MACE-MPA-0 (machine-learned potential) run on Pb2MnZnO2SeS (P3m1) (remark: without LO-TO splitting) finished: highest zone-center phonon frequency = 474 cm⁻¹
PET-MAD-S 1.6 (machine-learned potential) run on Cu4Ga2N (I41/amd) (remark: doubtful: it relaxed to a cell whose proportions differ from the given one's by over 8%; without LO-TO splitting) finished: highest zone-center phonon frequency = 611 cm⁻¹
r2SCAN run on AgLi2LaBi2 (P-3m1) (remark: without LO-TO splitting) finished: highest zone-center phonon frequency = 321 cm⁻¹
MACE-MPA-0 (machine-learned potential) run on CoAg2Cu3Sn6 (P3m1) (remark: without LO-TO splitting) finished: highest zone-center phonon frequency = 194 cm⁻¹
PBEsol run on SrMgPd2Hg (I-4m2) (remark: without LO-TO splitting) finished: highest zone-center phonon frequency = 220 cm⁻¹
LDA run on gallium(III) antimonide, (001)-plane biaxial strain: -1.6% (remark: without LO-TO splitting) finished: highest zone-center phonon frequency = 238 cm⁻¹ [measured: GaSb (F-43m): highest zone-centre phonon 226 cm⁻¹ (by Raman scattering, on a bulk sample)]
HSE06 run on CaYCo2Al (Imm2) (remark: doubtful: it relaxed to a cell whose proportions differ from the given one's by over 8%; without LO-TO splitting) finished: highest zone-center phonon frequency = 347 cm⁻¹
PBEsol run on Ga2Al5P7 (R3m) (remark: without LO-TO splitting) finished: highest zone-center phonon frequency = 471 cm⁻¹